Calculated properties

| compound | space group | system | observed | method | remark | formation enthalpy [eV/atom] |
|---|---|---|---|---|---|---|
| TiNbNi2Cu2 | P-3m1 | - | - | GGA-PBEsol | - | -0.15 |
| Ga4Se4TeS | Imm2 | 1 + 1 superlattice | - | SevenNet-0 (machine-learned potential) | - | -0.57 |
| CaPbTl2Se2Br2 | R3m | 2 + 2 superlattice | - | DFT-LDA | doubtful: it includes the strain energy of another functional's geometry | -1.19 |
| MoRuSi | P-6m2 | - | - | DFT-LDA | doubtful: it includes the strain energy of another functional's geometry | -0.37 |
| Mn3Co | Pmmn | - | - | GGA-PBEsol | - | -0.09 |
| LaAu4Ag | F-43m | - | - | HSE | - | -0.49 |
| Mg2SnGeO6 | C2/m | 1 + 1 superlattice | - | r²SCAN | - | -2.22 |
| Y2Ni2Au | Cmmm | - | - | TM | doubtful: it includes the strain energy of another functional's geometry | -0.51 |
| Nb2MoRu4Ag | P4/mmm | - | - | PET-MAD-S 1.6 (machine-learned potential) | - | -0.04 |
| Fe2GaGe | Fm-3m | - | - | BEEF-vdW | doubtful: it includes the strain energy of another functional's geometry | 0.01 |
| Mo2BC2 | Imm2 | - | - | r²SCAN | - | 0.23 |
| NbWIr6 | P-3m1 | 2 + 2 superlattice | - | MACE-MPA-0 (machine-learned potential) | - | -0.44 |
| MgCdSe2 | I-42d | - | - | GGA-PBEsol | - | -0.88 |
| SrCaGe2N2 | P21/m | 2 + 2 superlattice | - | HSE | - | -0.56 |
| BaCrNiAs2 | I-4m2 | - | - | SevenNet-0 (machine-learned potential) | doubtful: it relaxed to a cell whose proportions differ from the given one's by over 8% | -0.63 |
| IrAl2 | Fm-3m | - | - | GGA-PBEsol | - | -0.65 |
| Ba2ZrNbO6 | Pmma | 2 + 2 superlattice | - | MACE-MPA-0 (machine-learned potential) | - | -3.14 |
| Rb2KCu3AsP | R3m | - | - | GGA-PBEsol | - | -0.25 |
| BaCaSeTe | P21/m | - | - | GGA-PBEsol | - | -1.85 |
| Cu3Au-type Pt3Sn | - | - | formation enthalpy -200.8 kJ/mol (298 K, direct calorimetry) | r²SCAN | - | -0.39 |
| ZrNi2Si2 | I4/mmm | - | - | LAK | doubtful: it includes the strain energy of another functional's geometry | -0.74 |
| InGaAsSb | P2221 | - | - | SevenNet-0 (machine-learned potential) | - | -0.19 |
| TiCd | P4/nmm | - | - | r2SCAN+rVV10 | doubtful: it includes the strain energy of another functional's geometry | -0.08 |
| rocksaline MgMoN2 | - | - | - | DFT-LDA | doubtful: it includes the strain energy of another functional's geometry | -1.29 |